When the (001) surface of Zr2CuSi4 in Cmcm (5.5 Å film) is calculated with PBEsol, the calculated electronic band gap is 0.00 eV.
When the (11-20) surface plane of sodium rhodium sulfide (NaRhS2) in P-3m1 (10.8 Å thick film) is calculated with r2SCAN+rVV10, the ionization energy is 4.82 eV.
When the H(i)^{0} defect in Cd3Zn3S2Se4 in Pm (calculated in a cell of 24 atoms) is calculated with r2SCAN, the largest displacement magnitude among host-lattice atoms is 0.505 Å.
When the Bi(Sb) defect (6-fold site) in kagome KV3Sb5 (1 in every 15 substituted) is calculated with vdW-DF-C09, the mean density of states in a window of roughly ±0.4 eV centred on EF is 0.625 states/eV per atom.
When gold chloride (AuCl) in I4_1/amd is calculated with DSH, the calculated maximum bandgap in the neighbourhood of the Fermi energy is 4.234 eV and the calculated occupied-unoccupied gap is 4.234 eV.
When the Ga-Bi compound GaBi in P2/m is calculated with r2SCAN, the lattice parameter a is 3.437 Å, the unit cell dimension b is 4.523 Å, the c-axis lattice parameter is 3.354 Å, the ρ is 8.879 g/cm^3, the ⟨dNN⟩ is 3.277 Å and the mean bond length at the Ga site for 12-fold coordination is 3.331 Å.
We ran PBEsol on the Pu-Rh compound PuRh3 in Pm-3m and found that its lattice parameter a is 3.935 Å. When PuRh3 (Pm-3m) is measured, a = 4.042 Å (diffraction).
When the (11-20) surface plane of Ti-Ir-Rh-Al compound TiIr2RhAl4 in R-3m (8.5 Å thick film) is calculated with HISS (remark: not the ground state), the mean density of states in a window of roughly ±0.2 eV centred on EF is 0.314 states/eV per atom and the spin polarisation near the Fermi level is -12.24 %.
When Nb3V in Fm-3m is calculated with r2SCAN, the volume per atom is 16.9 Å³ per atom.
We ran r2SCAN on a neutral Ge vacancy (site 2 of 11) in Sn2Ge11Si3 in Pm (32-atom cell, from the pure elements) (remark: doubtful: a label or description may not fit the structure that was computed) and found that its defect formation enthalpy ΔHf is 1.88 eV.
When CoRhAs2S2 in P2_1 is calculated with r2SCAN (remark: doubtful), the mh* (harmonic average over directions) is 0.491 m₀.
When the (0001) surface plane of Pt-Ag compound PtAg in R-3m (9.4 Å thick film) is calculated with HSE06, the calculated electronic band gap is 0.00 eV.
When the (10-10) surface plane of Y-Ni-Sn compound Y3NiSn5 in P-62m (13.3 Å thick film) is calculated with SG4 (remark: doubtful: it includes the strain energy of another functional's geometry), the surface energy σ is 0.73 J/m².
We ran HSE06 on the (100) surface plane of ytterbium nickel germanide (YbNi2Ge2) in I4/mmm (6.0 Å thick film) and found that its calculated electronic band gap is 0.00 eV. Experimentally, bulk YbNi2Ge2 (I4/mmm) has a band gap of 0 eV (a metal, no gap).
We ran r2SCAN+SOC on the (11-20) surface plane of Cd5S3Te2 in R3m (4.3 Å thick film) (remark: doubtful: it includes the strain energy of another functional's geometry) and found that its surface energy σ is 0.26 J/m².
When the In(Tl) defect in thallium palladium mercury chloride (Tl2PdHgCl6) in C2/m (1 in every 6 substituted) is calculated with r2SCAN, the energy of substitution is 0.55 eV.
When the (100) surface of FeRh2Sn in I4/mmm (6.1 Å film) is calculated with HSE06, the work function is 4.33 eV.
When indium gallium aluminum arsenide (In3Ga2AlAs6) in C2 is calculated with PET-OMat-S (machine-learned potential), the ΔEf is -0.29 eV per atom.
We ran HISS on the (11-20) surface plane of Ag-Al compound Ag5Al3 in R3m (5.8 Å thick film) and found that its calculated electronic band gap is 0.00 eV.
When the H(i)^{0} defect in strontium zinc aluminum silicide (Sr2Zn3Al4Si) in P-4m2 (calculated in a cell of 30 atoms) is calculated with PBEsol, the mean density of states in a window of roughly ±0.4 eV centred on EF is 0.302 states/eV per atom.
We ran optB88-vdW on the (110) surface plane of Ca-Cu-Bi compound CaCuBi in F-43m (7.0 Å thick film) and found that its electron affinity (EA) is 3.70 eV.
When the Cd(Ag) defect in Ba-Ag-Zn compound Ba2AgZn3 in Fmmm (1 in every 4 substituted) is calculated with HSE06 (remark: doubtful: it includes the strain energy of another functional's geometry), the energy of substitution is -0.05 eV.
We ran r2SCAN on the Sc-Mn-Ni-Cu compound ScMn3Ni6Cu6 in R3 and found that its mean density of states in a window of roughly ±0.4 eV centred on EF is 0.532 states/eV per atom, its spin polarisation near the Fermi level is -16.97 %, its largest local magnetic moment (spin contribution) is 3.911 μB and its formation energy referenced to the R32 phases of Sc2Ni3Cu3 and Mn2Ni3Cu3 is 0.046 meV per atom.
When the (10-10) surface plane of NiAs-type BaO in P6_3/mmc (6.5 Å thick film) is calculated with mBEEF, the ionization energy is 2.18 eV. Experimentally, BaO (Fm-3m) has an ionisation energy of 5 eV (photoemission threshold).
We ran PBEsol on the (110) surface plane of Pt-Ni-Al compound Pt2Ni3Al5 in P4/mmm (8.3 Å thick film) and found that its work function is 4.85 eV.
When Fr3TeSe in P3 is calculated with r2SCAN, the calculated maximum bandgap in the neighbourhood of the Fermi energy is 1.422 eV and the calculated occupied-unoccupied gap is 1.422 eV.
We ran r2SCAN on beta-Cr2N in P-31m and found that its lattice parameter a is 4.741 Å and its c-axis lattice parameter is 4.380 Å. As measured, it has a = 4.8, c = 4.47 Å (ε, hexagonal).
We ran vdW-DF-cx on the Si(Ga) defect (site 3 of 3) in gallium aluminum arsenide (Ga7AlAs8) in R3 (1 in every 14 substituted) (remark: doubtful: the moment doesn't fit the electron count, so bands are partly filled on this k-mesh) and found that its total spin magnetic moment of the cell is 0.848 μB and its largest local magnetic moment (spin contribution) is 0.152 μB.
When LuScMn4C4 in F222 is calculated with r2SCAN+rVV10 (remark: doubtful: the cell and its end members may not have kept one structure), the formation energy referenced to the Fddd phases of ScMn2C2 and LuMn2C2 is 2.362 meV per atom.
We ran r2SCAN+D3(BJ) on a neutral Pd interstitial in YAgPd6O8 in Pm-3 (32-atom cell, from the pure elements) and found that its defect formation enthalpy ΔHf is 3.54 eV.
We ran HISS on the Li(Si) defect in tantalum silicide (Ta2Si) in I4/mcm (1 in every 8 substituted) and found that its mean density of states in a window of roughly ±0.4 eV centred on EF is 0.411 states/eV per atom.
When LaAuGa6 in P4/mmm is calculated with LDA, the mean density of states in a window of roughly ±0.4 eV centred on EF is 0.290 states/eV per atom.